zinc-blende cadmium(II) selenide by r2SCAN+rVV10 → K<sub>0</sub> 54 GPa; vs observed: CdSe (P63mc): bulk modulus 53.2 GPa (ultrasonics)
Rb<sub>2</sub>BaCu (space group P-3m1) by DFT (r2SCAN) → K<sub>0</sub> 7 GPa
In<sub>2</sub>Te<sub>3</sub>Se<sub>2</sub> (space group C2/m) by r2SCAN+rVV10 → K<sub>0</sub> 23 GPa
Li5Ni4GaTi2O12 (space group C2) by DFT (r2SCAN) → K<sub>0</sub> 153 GPa
Be<sub>2</sub>B<sub>2</sub>O<sub>5</sub> (space group C2) by DFT (r2SCAN) → K<sub>0</sub> 199 GPa
CuCdPt<sub>2</sub>O<sub>6</sub> (space group Cmmm) by r2SCAN+U → K<sub>0</sub> 206 GPa
Tl<sub>3</sub>ZrSnSe<sub>4</sub>I (space group P2<sub>1</sub>) by r2SCAN+rVV10 → K<sub>0</sub> 22 GPa
Sc<sub>3</sub>Al<sub>8</sub>Ge (space group Pmmm), spin-restricted by DFT (r2SCAN) → K<sub>0</sub> 91 GPa
tetragonal BiOCl (space group P4/nmm) by r2SCAN+rVV10 → K<sub>0</sub> 61 GPa; vs observed: BiOCl (P4/nmm): bulk modulus 54 GPa (nanostructure, high-pressure X-ray diffraction)
copper monoxide (space group P4/mbm) by r2SCAN+U → K<sub>0</sub> 169 GPa
Ba<sub>3</sub>Y<sub>2</sub>O<sub>6</sub> (space group I4/mmm) by DFT (r2SCAN) → K<sub>0</sub> 91 GPa
Tl<sub>2</sub>CuAuGe<sub>2</sub>Te<sub>6</sub> (space group C2/c) by DFT (r2SCAN) → K<sub>0</sub> 17 GPa